Computed values

cubic TiZrBa2O6 [#225], at a pressure of 5 GPa; GW (G0W0 from PBE); calculated band gap: 3.8 eV [experiment: TiZrBa2O6 (alloy, Pm-3m) at ambient pressure: band gap = 3.3 eV (diffuse reflectance)]
orthorhombic indium(I) iodide [#63]; HSE06@PBE; calculated band gap: 1.7 eV
cubic Ag3CuCl4 [#215]; PBEsol+U; calculated band gap: 1.1 eV
SnGe5Se2Te4 [Cm], +2% uniaxial strain along [001]; AM05; calculated band gap: 0.3 eV
cubic TaRb2Cl6 [#225]; WC; calculated band gap: 0.0 eV
trigonal In6N5P [#156], biaxial ε∥ = +0.8%, (0001) plane; LAK; calculated band gap: 0.0 eV
monoclinic PtSnS4 [#10], biaxial ε∥ = +2%, (100) plane; GW (G0W0 from PBE); calculated band gap: 1.3 eV
trigonal ScBN2 [#156], at a pressure of 4 GPa; PBE+SOC; calculated band gap: 1.9 eV
trigonal PdK2C2 [#164], constrained to the Rb2PdC2 lattice; GW (G0W0 from LDA); calculated band gap: 1.8 eV [experiment: PdK2C2 (P-3m1): optical gap = 2.55 eV (at the absorption edge's inflection point, at an unstated temperature, by diffuse reflectance, on a powder)]
wurtzite cadmium telluride [#186], biaxial ε∥ = +1%, (11-20) plane; PBE0; calculated band gap: 2.0 eV [experiment: CdTe (P63mc): band gap = 1.47 eV (film, UV-Vis absorption)]
CdSiSeTe2, 2D sheet; WC; calculated band gap: 0.0 eV
orthorhombic ordered SnS0.5Se0.5 [#31]; LAK; calculated band gap: 1.1 eV